Computed values

| compound | space group | system | experiment | theory | result |
|---|---|---|---|---|---|
| trigonal InSiCN | #156 | - | - | HSE06 | calculated smallest direct gap 2.724 eV; hole mass (harmonic mean over directions) 0.558 m_e |
| cubic SnS₂ (stannic sulfide) | #227 | - | SnS2 (P-3m1): smallest direct gap = 2.88 eV (optical measurement) | HSE06 | calculated smallest direct gap 2.219 eV |
| titanite-type CaGe₂O₅ | #15 | under uniaxial strain of -3% in the [010] direction, other dimensions fixed | - | RS-DDH | calculated smallest direct gap 6.028 eV |
| Ge9Si5 | R3m | - | - | HSEsol | calculated smallest direct gap 1.233 eV |
| tetragonal NaYF₄ (sodium yttrium tetrafluoride) | #123 | - | - | CAM-B3LYP | calculated smallest direct gap 12.62 eV |
| hexagonal Cd₃S₂Se | #186 | - | - | r2SCAN+D3(BJ)-ATM | calculated smallest direct gap 1.286 eV |
| rhombohedral CdSiF₆ | #148 | in the unit cell of HgSiF₆ | - | r2SCAN+D4+SOC | calculated smallest direct gap 6.199 eV |
| Sr3P2 | P-3m1 | - | - | HSE06 | calculated smallest direct gap 1.827 eV |